Calculated properties

With MACE-MPA-0 (machine-learned potential), we obtain for hexagonal Ru2Nb (space group P6_422) (at 4.5 GPa) a volume of 15.1 Å³/atom.

With SevenNet-0 (machine-learned potential), we obtain for CdZnSSe (space group Pmm2) (+0.8% biaxial strain in the (001) plane) a volume of 24.9 Å³/atom.

With MACE-MPA-0 (machine-learned potential), we obtain for tetragonal CaBa3P2O (space group P4/mmm) a volume of 34.7 Å³/atom.

Calculations on monoclinic ZnCd3S2Se2 (space group Pm) with Stillinger-Weber (force field) yield a volume of 24.9 Å³/atom.

With CHGNet 0.3.0 (machine-learned potential), we obtain for cubic Hf4C3N (space group Pm-3m) a volume of 12.3 Å³/atom.

With GGA-PBEsol, we obtain for NaOH (space group Pbcm) a volume of 9.6 Å³/atom. As measured, NaOH (P21/m) has a volume of 10.98 Å³/atom (diffraction).

With GGA-PBE, we obtain for monoclinic SnSiGe (space group Cm) a volume of 26.3 Å³/atom.

With r²SCAN, we obtain for C15 ZrMo2 (space group Fd-3m) a volume of 18.3 Å³/atom. Measurements on it find a volume of 18.15 Å³/atom (diffraction).

Calculations on cubic Ga4FeMnO8 (space group F-43m) (-3.6% uniaxial strain along [110]) with PET-OMat-S (machine-learned potential) (remark: not the ground state) yield a volume of 11.0 Å³/atom.

Calculations on monoclinic Se (space group C2/m) (at 4.5 GPa) with DFT-LDA yield a volume of 21.1 Å³/atom. Measurements on Se (P21/c) at ambient pressure find a volume of 30.28 Å³/atom (diffraction).

With GGA-PBEsol, we obtain for trigonal Ge3C (space group P3m1) a volume of 17.1 Å³/atom.

Calculations on rhombohedral HgK4As2 (space group R-3m) with revPBE yield a volume of 39.3 Å³/atom. When HgK4As2 (R-3m) is measured, the volume is 37.93 Å³/atom (diffraction).

With PET-OMAD-S+D3(BJ) (machine-learned potential), we obtain for rhombohedral S (space group R-3) a volume of 20.0 Å³/atom. Measurements on it find a volume of 23.56 Å³/atom (183 K, diffraction).

With MACE-MPA-0 (machine-learned potential), we obtain for rhombohedral CuNi2Fe (space group R3m) a volume of 11.5 Å³/atom.

Calculations on cubic Al2PSb (space group F-43m) with SevenNet-0 (machine-learned potential) yield a volume of 24.8 Å³/atom.

With MACE-MPA-0+D3(BJ) (machine-learned potential), we obtain for rhombohedral Bi2Te3 (space group R-3m) (+2.4% biaxial strain in the (0001) plane) a volume of 34.4 Å³/atom. In experiments on unstrained Bi2Te3 (R-3m), the volume is 33.95 Å³/atom (diffraction).

With SevenNet-l3i5+D3(BJ) (machine-learned potential), we obtain for hexagonal MoWS4 (space group P-6m2) a volume of 17.5 Å³/atom.

With GGA-PBE, we obtain for jadeite (AlNaSi2O6) (-1.5% biaxial strain in the (001) plane) a volume of 10.2 Å³/atom. In the lab, unstrained AlNaSi2O6 (C2/c) shows a volume of 10.04 Å³/atom (222 K, diffraction).

Calculations on SrCaHfZrO6 (space group F-43m) (at 6 GPa) with r²SCAN yield a volume of 13.4 Å³/atom.

Calculations on trigonal Zn4CdS5 (space group P3m1) (-1% biaxial strain in the (0001) plane) with Stillinger-Weber (force field) yield a volume of 20.5 Å³/atom.

With PET-OMAD-S (machine-learned potential), we obtain for monoclinic In3Sc2Y3N8 (space group Cm) (+3% biaxial strain in the (010) plane) a volume of 13.4 Å³/atom.

Calculations on Mg2ZnO3 (space group P-3m1) (+2% uniaxial strain along [0001]) with DFT-LDA yield a volume of 9.3 Å³/atom.

With GGA-PBE, we obtain for rhombohedral Co3Cu (space group R-3m) a volume of 11.1 Å³/atom.

With MACE-MPA-0 (machine-learned potential), we obtain for tetragonal TaFeSr2O6 (space group P4/mmm) (+1.5% uniaxial strain along [100]) a volume of 13.2 Å³/atom. In the lab, unstrained TaFeSr2O6 (P21/c) shows a volume of 12.57 Å³/atom (diffraction).